First-principles data

Calculations on cubic TiF3 with r2SCAN+rVV10 yield a volume of 15 Å³/atom. In experiments on TiF3 (R-3c), the volume is 14.53 Å³/atom (diffraction). Calculations on AlB2-type CrB2 (under biaxial strain of +2.25% in the (11-20) plane) with DFT-PBEsol yield a volume of 8 Å³/atom. When unstrained CrB2 (P6/mmm) is measured, the volume is 7.82 Å³/atom (diffraction). Calculations on LaAgZnGa2 (space group No. 22) with DFT-PBEsol yield a volume of 20 Å³/atom. With DFT (r2SCAN), we obtain for YZr2N3 (space group I4/mmm) (+1% biaxial strain in the (001) plane) a volume of 13 Å³/atom.